[r²SCAN] BaBAsO5 (P3121), (11-20) surface: surface energy = 0.56 J/m²
[r2SCAN+rVV10] B₁₂Zr (Fm-3m): bulk modulus = 241 GPa [experimental value: bulk modulus 234 GPa (from elastic constants measured at low temperature)]
[r2SCAN+rVV10] CuGa3As2Se2 (P-4m2), (001) surface: semilocal electron affinity = 4.45 eV, semilocal ionisation energy = 4.79 eV
[r2SCAN+rVV10] RbAu2Bi4 (P42/mnm), (100) surface: surface energy = 0.43 J/m²